Simulation summary

We ran RPBE on CaPbZr₂O₆ in Amm2 (pressure: 16 GPa) and found that its electron effective mass m* is 0.77 m0.
We ran DFT-PBE on Ba₂SrHf₃O₉ in P4/mmm and found that its electron effective mass m* is 0.49 m0.
When PbHgS₂ in R3̄m is calculated with rSCAN, the electron effective mass m* is 0.19 m0.
When LaHfNO2 in Pmma (at 12 GPa) is calculated with DFT-r2SCAN, the electron effective mass m* is 0.52 m0.
When Zn₆SSe₃Te₂ in P3m1 is calculated with DFT-r2SCAN, the electron effective mass m* is 0.14 m0.
We ran DFT-PBEsol on Pb2TiSnO6 in Amm2 (+1.2% shear strain between [010] and [001]) (remark: doubtful: the cells may differ in a second way, such as a distortion that only some of them made, so their differences needn't come from the stated change) and found that its electron effective mass m* is 0.37 m0.
When rock-salt lithium chloride in Fm3̄m is calculated with DFT (LDA), the electron effective mass m* is 0.42 m0.
We ran PBEsol+D3(BJ) on 8H-zinc(II) sulfide in P6₃mc (+2% (0001) biaxial strain) and found that its electron effective mass m* is 0.17 m0. Experimentally, unstrained ZnS (F-43m) has an electron mass of 0.2 m_e (infrared cyclotron resonance in pulsed fields).
When BaPbZr₂O₆ in Amm2 is calculated with DFT-PBEsol, the electron effective mass m* is 0.65 m0.
When GaAl3O6 in R3 (+1.2% biaxial strain in the (0001) plane) is calculated with DFT-PBE, the electron effective mass m* is 0.35 m0.
We ran DFT-PBEsol on RbMg₄LaAs₄ in P2/m (remark: doubtful) and found that its electron effective mass m* is 0.40 m0.
When tetragonal YOCl in P4/nmm (+3% biaxial strain in the (001) plane, other dimensions held) is calculated with DFT-PBEsol, the electron effective mass m* is 0.88 m0.
We ran rSCAN on TiRuTe in F4̄3m (+1.5% (111) biaxial strain) and found that its electron effective mass m* is 0.66 m0.
We ran PW91 on a sheet of PbBrI and found that its electron effective mass m* is 0.30 m0.
We ran DFT-PBEsol on ScBiAl2O6 in P4/mmm (on the lattice of LuBiAl2O6) and found that its electron effective mass m* is 0.53 m0.
We ran DFT-PBEsol on CuAlO2 in Pna21 and found that its electron effective mass m* is 0.62 m0.